Calculated properties

When ZrOS (P3m1) is calculated with DFT-HSE06, the calculated min. direct gap is 3.17 eV.

We ran DFT-HSE06 on Sc3Pt2Rb3S10 (Cm) and found that its calculated min. direct gap is 2.34 eV.

We ran DFT-HSE06 on Rb4OBr2 (I4/mmm) and found that its calculated min. direct gap is 1.71 eV.

When AuCs3S2 (R-3c) is calculated with DFT-HSE06, the calculated min. direct gap is 3.11 eV.

We ran DFT-r2SCAN on LiBO2 (P2_12_12_1) and found that its calculated min. direct gap is 8.86 eV. In the lab, LiBO2 (P21/c) shows an optical gap of 7.56 eV (vacuum-UV transmission cutoff).

We ran DFT-HSE06 on KAlH2 (Cmcm) and found that its calculated min. direct gap is 1.77 eV, its theoretical density is 1.44 g/cm^3 and its formation energy with respect to competing phases is -1 meV per atom.

We ran DFT-HSE06 on CaWO4 (P2/c) and found that its calculated min. direct gap is 5.13 eV.

We ran DFT-r2SCAN on Cd2Tl2Te3 (Cmc2_1) and found that its calculated min. direct gap is 1.52 eV.

We ran DFT-HSE06 on OsKCl6 (F-43m) and found that its calculated min. direct gap is 2.05 eV.

When NaLiF2 (Pna21) is calculated with DFT-r2SCAN, the calculated min. direct gap is 8.02 eV.

When C40 WSi2 is calculated with DFT-HSE06, the calculated min. direct gap is 1.14 eV.

We ran DFT-HSE06 on HgBO2 (P-1) and found that its calculated min. direct gap is 3.36 eV.

We ran r2SCANh on BeClF (Cc) and found that its calculated min. direct gap is 8.12 eV, its theoretical density is 1.95 g/cm^3 and its formation energy with respect to competing phases is 33 meV per atom.

We ran DFT-HSE06 on Tl5Br13 (F23) and found that its calculated min. direct gap is 2.09 eV.

We ran DFT-r2SCAN on Cs2K3Cu7P4 (P3m1) and found that its calculated min. direct gap is 1.52 eV.

When K3B13H16 (R3) is calculated with DFT-r2SCAN, the calculated min. direct gap is 6.28 eV.

When SrNaAs (P-62m) is calculated with DFT-r2SCAN, the calculated min. direct gap is 1.46 eV.

We ran DFT-HSE06 on Cu2BaSe2 (I4/mmm) and found that its calculated min. direct gap is 1.21 eV. In experiments on Cu2BaSe2 (Pnma), the band gap is 1.8 eV (powder, 295 K, diffuse reflectance).

We ran r2SCAN+U on CrMnO4 (P1) and found that its calculated min. direct gap is 0.37 eV.

We ran r2SCAN0 on YLiCs2F6 (Fm-3m) and found that its calculated min. direct gap is 11.04 eV, its theoretical density is 4.69 g/cm^3 and its formation energy with respect to competing phases is 38 meV per atom.

When MnK2Cl6 (Fm-3m) is calculated with DFT-PBE, the calculated min. direct gap is 1.42 eV.

When KAsF4 (C2) is calculated with DFT-HSE06, the calculated min. direct gap is 6.48 eV.

When Na2C2O5 (Amm2) is calculated with DFT-HSE06, the calculated min. direct gap is 6.23 eV and the theoretical density is 2.26 g/cm^3.

We ran DFT-r2SCAN on MnCuO3 (Imm2) and found that its calculated min. direct gap is 0.37 eV.

We ran DFT-HSE06 on SnRa2 (Pnma) and found that its calculated min. direct gap is 0.24 eV.

We ran r2SCAN+rVV10 on TaBr3 (P-62m) and found that its calculated min. direct gap is 0.79 eV.

When BeB2S4 (Pc) is calculated with HSEsol, the calculated min. direct gap is 3.57 eV, the theoretical density is 2.74 g/cm^3 and the formation energy with respect to competing phases is -16 meV per atom.

When InRbH2 (Cmcm) is calculated with DFT-HSE06, the calculated min. direct gap is 1.53 eV.

When NaRhS2 (R-3m) is calculated with DFT-HSE06, the calculated min. direct gap is 2.25 eV.

We ran DFT-HSE06 on AgNaF4 (C2/m) and found that its calculated min. direct gap is 3.75 eV.

We ran DFT-HSE06 on Ba4In2Ti2O11 (Amm2) and found that its calculated min. direct gap is 3.40 eV, its theoretical density is 6.03 g/cm^3 and its formation energy with respect to competing phases is 56 meV per atom.

When K3NCl6 (C2/m) is calculated with DFT-HSE06, the calculated min. direct gap is 3.80 eV.